Computed values

BCsNa2P2 in I4/mmm, tetragonal; DD-RSH-CAM with spin-orbit coupling; calculated excess of the least direct gap over the band gap by DD-RSH-CAM: 0.09 eV
rock-salt silver(I) fluoride; HSE06; band gap by HSE06: 1.36 eV [experiment: band gap = 2.8 eV]
beta-gallium oxyhydroxide; r²SCAN; energy of formation: -1.69 eV per atom [experiment: GaO(OH) (Pnma): formation enthalpy = -705.1 kJ/mol (powder, from solubility measurements and heat-capacity entropy)]
F8Li2SrZr in I-4, tetragonal; DD-r2SCANH with spin-orbit coupling; excess of the least direct gap over the band gap by DD-r2SCANH: 0.06 eV